Simulation summary

PBE gives CsCl-type RbI (at 1 GPa) an average ε_∞ of 3.282. As measured, RbI (NaCl type, Fm-3m) at ambient pressure has an electronic permittivity of 2.63.
PBE gives Ga5AlAs6 (space group C222, no. 21) an a of 5.763 Å, a unit-cell parameter b of 17.29 Å, a unit-cell edge length c of 5.763 Å, a mass density of 4.773 g/cm³, an average nearest-neighbour interatomic distance of 2.491 Å and a shortest Al–neighbor distance in the first coordination shell of 2.484 Å.
r²SCAN+D3(BJ) predicts that beta-In2Se3 has an atomic volume of 25 Å3/atom. When In2Se3 (R-3m) is measured, the volume is 27.85 Å³/atom (diffraction).
PET-OMat-S (machine-learned potential) gives LaBiAl2O6 (space group Fm-3m, no. 225) an atomic volume of 11 Å3/atom.
r²SCAN+rVV10 gives CrMoN2 (space group P3m1, no. 156) a magnetic moment of 0.5 μB per atom.
LDA gives In2BSbAs2 (space group Imm2, no. 44) (-2.25% (001) biaxial strain, out-of-plane dimension fixed) a calculated smallest valence-to-conduction band gap at the same k-point of 0.444 eV.
PBE gives MnCdSn2O6 (space group R3, no. 146) an atomic volume of 13 Å3/atom.
PBE gives a sheet of MoReSe4 a vacuum work function of 4.3 eV.
r2SCAN predicts that a sheet of Ge2SeTe (+1% biaxial strain in its plane) has an electron affinity χ of 3.6 eV.
LAK gives CdTiSb2 (space group R3m, no. 160) (remark: doubtful: it includes the strain energy of another functional's geometry) a formation energy from the elements of 0.2 eV/atom.
CHGNet 0.3.0 (machine-learned potential) predicts that a 2D sheet of CrPCl (uniaxial strain of +3% in the sheet plane, transverse to the shortest primitive vector) has an E(ε) − E(0) of 1.373 meV atom⁻¹ and a uniaxial membrane stress (negative in compression) of 0.417 N/m.
r2SCAN gives Pb2SSe (space group R-3m) (+0.5% biaxial strain in the (0001) plane) (remark: without LO-TO splitting) a highest-frequency Γ mode without LO–TO splitting of 189 cm^-1.
PBEsol predicts that FeSbI (space group Pmn21, no. 31) has a bulk modulus B of 85 GPa.
PBEsol+D3(BJ)-ATM gives Ti2CO2 (space group I4/mmm, no. 139) (at 6 GPa) an atomic volume of 11 Å3/atom.
PBE+D3(BJ) predicts that rock-salt ZnS (space group Fm-3m, no. 225) (remark: doubtful: it includes the strain energy of another functional's geometry) has a formation energy from the elements of -0.6 eV/atom. In the lab, ZnS (phase not stated) shows a formation enthalpy of -205.6 kJ/mol (298 K).
LDA gives PbZnSe2 (space group P3m1, no. 156) a formation energy from the elements of -0.4 eV/atom.
r2SCAN predicts that W3Ag (space group P2/m, no. 10) has a calculated bandgap of 0.0 eV.
HSE06@PBE gives LuSi2TaO8 (space group I-4, no. 82) (+2.4% (001) biaxial strain, out-of-plane dimension fixed) a calculated smallest valence-to-conduction band gap at the same k-point of 5.288 eV.
PBE0 gives delafossite YCuO2 (space group R-3m, no. 166) a calculated bandgap of 4.7 eV. Measurements on YCuO2 (phase not stated) find an optical gap of 3.5 eV.
AM05 predicts that GeSi6C7 (space group R3m, no. 160) (uniaxial strain ε = +1% along [11-20]) has a m_h* (harmonic average over directions) of 0.598 m_0.
PBE predicts that antiperovskite Sc3InN (space group Pm-3m, no. 221) has a mass density of 4.890 g/cm³, an average nearest-neighbour interatomic distance of 2.422 Å, an a of 4.474 Å and an average distance from the Sc site to its 2 nearest neighbors of 2.237 Å. Measurements on Sc3InN (Pm-3m) find a = 4.45 Å (powder).
PBEsol gives TeTiO4 (space group Cmmm, no. 65) an atomic volume of 12 Å3/atom.
r2SCAN predicts that ZrNbN2 (space group Imma) has an a of 6.366 Å, a unit-cell parameter b of 8.993 Å, a unit-cell edge length c of 6.357 Å, a mass density of 7.744 g/cm³, an average nearest-neighbour interatomic distance of 2.243 Å and a shortest Nb–neighbor distance in the first coordination shell of 2.236 Å.
r2SCAN gives hexagonal Ta5Si3 (space group P63/mcm, no. 193) a formation energy from the elements of -0.5 eV/atom. In experiments on Ta5Si3 (tetragonal, I4/mcm), the formation enthalpy is -334.7 kJ/mol (298 K).
HSEsol predicts that a 2D sheet of ZrPtSe4 has an electron affinity χ of 4.6 eV.
PBEsol gives SnSiO4 (space group F-43m) a frequency of the lowest Γ-point optical mode (negative values denote imaginary frequencies) of -117.3 cm^-1, an average ε_∞ of 2.234, a directionally averaged long-wavelength refractive index of 1.495 and a signed birefringence (n_ε − n_ω) of 0.000.
PBE gives IrCu3Al8 (space group C2) (remark: doubtful: it includes the strain energy of another functional's geometry) a formation energy from the elements of -0.3 eV/atom.
HSE06+D3(BJ) predicts that Cu2O (space group Pn-3m, no. 224) (+6.75% shear, axes [001] and [110]) has a calculated smallest valence-to-conduction band gap at the same k-point of 2.038 eV. When unstrained Cu2O (cuprite, Pn-3m) is measured, the band gap is 2.1 eV.
WC predicts that a sheet of WTe2 (-1.6% biaxial strain in its plane) has a DOS within ~0.2 eV of E_F of 0.186 states/eV per atom.
PBEsol gives RuGe (space group Pm-3m) (+2.4% uniaxial strain along [001], other dimensions held) an axial stress under uniaxial loading (tensile positive) of 9.599 GPa.
PBE+D3(BJ) gives Bi2O2Se (space group I4/mmm, no. 139) an atomic volume of 19 Å3/atom. In the lab, it shows a volume of 18.49 Å³/atom (diffraction).
PET-OMat-S (machine-learned potential) gives delta′-NbN a G_H of 178.2 GPa, a polycrystalline Young's modulus (Hill) of 445.9 GPa, an energy per atom referenced to the WC-type structure of 208.7 meV atom⁻¹, a Poisson's ratio (Voigt–Reuss–Hill average) of 0.252, an aggregate compressional wave velocity V_P of 8.204 km s⁻¹ and a transverse sound velocity v_t of the polycrystalline aggregate of 4.726 km s⁻¹. Experimentally, NbN (hexagonal epsilon, P63/mmc) has a shear modulus of 201 GPa (ceramic, 300 K, ultrasonic measurements). Experimentally, NbN (hexagonal epsilon-NbN, P63/mmc) has a Poisson's ratio of 0.272 (ceramic, 300 K, ultrasonic interferometry), a longitudinal speed of sound of 8.77 km/s (ceramic, 300 K, ultrasonic interferometry) and a transverse speed of sound of 4.91 km/s (ceramic, 300 K, ultrasonic interferometry). Experimentally, NbN (ε, hexagonal, P63/mmc) has a Young's modulus of 480 GPa.